At the DFT-PBE level, Si substituting for In (site 1 of 2) in In2AlGaSb4 (R3m) (1 in 8) shows an a-axis length of 4.539 angstrom, a unit-cell edge length c of 44.34 angstrom, an average of the 4 shortest interatomic distances from the doping site of 2.681 angstrom and a change in cell volume per atom of -0.914 %.
According to DFT-PBEsol, Ga substituting for Al (next to 9 Al and 5 Ru) in Ru2Al3 (I4/mmm) (1 in 27) has a DOS near EF (about ±0.4 eV) of 0.332 states/eV per atom.
According to PBE+D3, a neutral As vacancy (next to 3 Ag and 6 Ca) in Ca3Ag3PAs2 (P3) (27-atom cell, from the pure elements) (remark: doubtful: it includes the strain energy of another functional's geometry) has a formation enthalpy of 3.53 eV.
At the MS2 level, the (110) surface of zinc-blende SnC (F-43m) (5.4 Å film, hydrogen-capped) shows a calculated electronic band gap of 2.40 eV.
According to DFT-PBE, Eu3LuHg2Cd2 (P-4m2) has a crystallographic density Dx of 9.220 g/cm³, a mean nearest-neighbour distance of 3.292 angstrom, an a-axis length of 5.433 angstrom, a unit-cell edge length c of 7.668 angstrom, a mean bond length at the Eu site for 8-fold coordination of 3.347 angstrom and a mean bond length at the Lu site for 8-fold coordination of 3.263 angstrom.
According to DFT-PBEsol, Na4Ag3AuTe2Se2 (Fmm2) has a formation enthalpy of -0.52 eV atom⁻¹.
At the DFT-PBE level, a neutral P vacancy (V_P) in ordered InP0.5As0.5 (R3m) (28-atom simulation cell) shows a mean outward relaxation of the nearest neighbours around the defect of -0.188 angstrom and a largest atomic shift in the host crystal of 0.700 angstrom.
At the DFT (r2SCAN) level, the (11-20) surface of LiVO2 (R-3m) (6.9 Å film) (remark: doubtful: it includes the strain energy of another functional's geometry) shows an E_surf of 1.60 J/m2.
According to DFT-PBE, a neutral Ag-on-In antisite in AgInTe2 (R3m) (28-atom cell) (remark: doubtful) has a DOS near EF (about ±0.4 eV) of 0.260 states/eV per atom.
According to DFT (r2SCAN), a (110) film of TiH2 (approximately 8 Å thick) has a DOS near EF (about ±0.2 eV) of 0.440 states/eV per atom.
At the HSE06@PBE level, a sheet of orthorhombic GeS (Pnma) (2 layers) shows an IP of 5.16 eV. Experiment gives GeS (orthorhombic (GeS-type, Pnma)) an ionisation energy of 5.7 eV (photoemission).
According to GFN1-xTB (tight binding), GaBAl6P8 (P1) has an average volume per atom of 20.3 Å³ per atom.